PBE gives 6H-SiC [P63mc] (started as P63mc) a V/N of 10.5 A^3/atom. As measured, it has a volume of 10.36 Å³/atom (6-layer polytype, diffraction).